DFT results

According to PET-MAD-S 1.6 (machine-learned potential), ZrNbMo2 in P2/m has a compression modulus of 146 GPa. In the lab, unstrained Al5 C3 N1 (P63mc) shows a highest zone-centre phonon of 855 cm⁻¹ (powder, Raman backscattering). At the DFT (PBEsol) level, Al5 C3 N1 in P6₃/mmc, hexagonal (-1% [0001] uniaxial strain) (remark: without LO-TO splitting) shows a maximum zone-center phonon frequency (no LO-TO splitting) of 853 1/cm. According to PBE+U, NaLiFe₂F₇ (sodium lithium iron fluoride) in Imma, orthorhombic has a formation energy from the elements of -2.80 eV atom⁻¹. According to PBE+U, rutile-type VF₂ (under biaxial strain of -0.5% in the (001) plane) has an electron effective mass of 0.54 m₀. According to PET-MAD-S 1.6 (machine-learned potential), Cl6 Cs2 Ge1 Sn1 in P4/mmm, tetragonal has a compression modulus of 26 GPa. According to DFT (PBE), Mg₂VAu₅B₂ (magnesium vanadium gold boride) in P4/mbm, tetragonal has a largest single-site spin moment (m_max) of 1.760 μ_B. At the DFT-LDA level, Y₃Sc₂In₃N₈ (yttrium scandium indium nitride) in Cm, monoclinic (remark: doubtful: it includes the strain energy of another functional's geometry) shows a formation energy from the elements of -1.31 eV atom⁻¹. According to DFT (PBEsol), CuAsF4 in Cmmm (at 6 GPa) has a lattice parameter along the a axis of 6.562 Å, a b lattice parameter of 6.760 Å, a lattice constant c of 3.354 Å, a ρ of 4.787 g cm⁻³, a mean NN distance of 2.020 Å and a shortest As–X distance (X in the first shell) of 1.984 Å. According to DFT (PBEsol), ordered GaP₀.₂₅Sb₀.₇₅ in Pmm2, orthorhombic has a V/N of 26.2 Å^3/atom. Measurements on unstrained Se (P3221) find a smallest direct gap of 1.95 eV (at an unstated temperature). At the vdW-DF-cx level, trigonal Se (under biaxial strain of -3.6% in the (101̄0) plane) shows a calculated minimum vertical band gap of 0.748 eV. According to MACE-MPA-0 (machine-learned potential), the Mo-Co-Al compound MoCoAl₁₀ in R3̄, rhombohedral (remark: without LO-TO splitting) has a maximum zone-center phonon frequency (no LO-TO splitting) of 331 1/cm. At the DFT (PBE) level, ordered Zn₀.₂₅Cd₀.₇₅Te in P4̄3m, cubic shows an electron effective mass of 0.06 m₀.